Calculated properties

| Formula | Symmetry | System | Theory | Remark | Result | observed |
|---|---|---|---|---|---|---|
| Al<sub>3</sub>Ir (001) surface | Cmcm, no. 63 | 12.7 Å film | r²SCAN | - | E<sub>surf</sub> 1.97 J/m^2 | - |
| Ca3Ag3PSb2 | P-62m | - | PET-OMat-S (machine-learned potential) | - | Hill shear modulus 31.70 GPa; VRH Young's modulus 78.78 GPa; C<sub>11</sub> 97.83 GPa; C<sub>12</sub> 31.36 GPa; C<sub>13</sub> 29.06 GPa; C<sub>33</sub> 85.80 GPa | - |
| Ta5W4Ru | P4/mmm | (110) surface, 9.0 Å film | PBEsol | - | E<sub>surf</sub> 3.12 J/m^2 | - |
| Co<sub>3</sub>Ga<sub>3</sub>Ge | R-3m, no. 166 | neutral Co antisite on the Ge site (CoGe), 28-atom cell | PBEsol+DMFT | - | max. long-lived d moment (PM state) 1.458 μ_B; largest instantaneous d-shell magnetic moment 1.792 μ_B | - |
| Pd$_4$BaB | Pnma, orthorhombic | neutral barium vacancy (V$_\text{Ba}$), 24-atom supercell | PBEsol | - | mean density of states in a window of roughly ±0.4 eV centred on E<sub>F</sub> 0.329 states/eV per atom | - |
| C<sub>5</sub>HfNbTi<sub>3</sub> (110) surface | I4mm, no. 107 | 6.6 Å film | r²SCAN+D3(BJ)-ATM+SOC | - | calculated band gap E<sub>g</sub> 0.00 eV | - |
| C<sub>6</sub>MoSi<sub>4</sub>Zr | Pmm2, no. 25 | neutral Zr vacancy (VZr), 48-atom cell | PBEsol | - | mean density of states in a window of roughly ±0.4 eV centred on E<sub>F</sub> 0.195 states/eV per atom | - |
| Y6Bi2Sb3Te | C2/m | neutral Y interstitial, 36-atom cell | r²SCAN+D3(BJ)-ATM | - | mean density of states in a window of roughly ±0.4 eV centred on E<sub>F</sub> 0.375 states/eV per atom | - |
| IrNi | Pmmn | - | PET-OMat-S (machine-learned potential) | - | cell volume per atom 12.9 Å³ per atom | - |
| CdI2-type tin(IV) selenide | - | - | rVV10 | - | cell volume per atom 27.1 Å³ per atom | volume 25.64 Å³/atom (diffraction) |
| CaP<sub>4</sub>Ru<sub>6</sub> | P-6m2, no. 187 | S replacing P (SP) (9-fold site), 1 in 12 | HISS | - | mean density of states in a window of roughly ±0.4 eV centred on E<sub>F</sub> 0.306 states/eV per atom | - |
| AgCu<sub>2</sub>Li<sub>10</sub>Zn | C2, no. 5 | - | vdW-DF-C09 | - | calculated band gap E<sub>g</sub> 0.00 eV | - |
| RuNiCuAl2 | I4mm | (110) surface, 6.3 Å film | r²SCAN | - | E<sub>surf</sub> 2.01 J/m^2 | - |
| Ba2Sr6Au | Fm-3m | neutral Sr vacancy, 36-atom cell | PBEsol | - | mean density of states in a window of roughly ±0.4 eV centred on E<sub>F</sub> 1.246 states/eV per atom | - |
| Co<sub>6</sub>Cu<sub>3</sub>Ni | P3m1, no. 156 | Mn replacing Cu (MnCu) (site 2 of 3), 16.7% Mn | HISS | - | mean density of states in a window of roughly ±0.4 eV centred on E<sub>F</sub> 0.270 states/eV per atom; spin polarisation in the vicinity of the Fermi level -16.94 %; total spin magnetic moment of the cell 28.65 μ_B; largest local spin magnetic moment μ<sub>spin</sub> 4.042 μ_B | - |
| ferroelectric LN | R3c, no. 161 | Ga replacing Li (GaLi), 1 in 8 | r²SCAN+D3(BJ) | doubtful: the moment doesn't fit the electron count, so bands are partly filled on this k-mesh | total spin magnetic moment of the cell 1.407 μ_B; largest local spin magnetic moment μ<sub>spin</sub> 0.129 μ_B | - |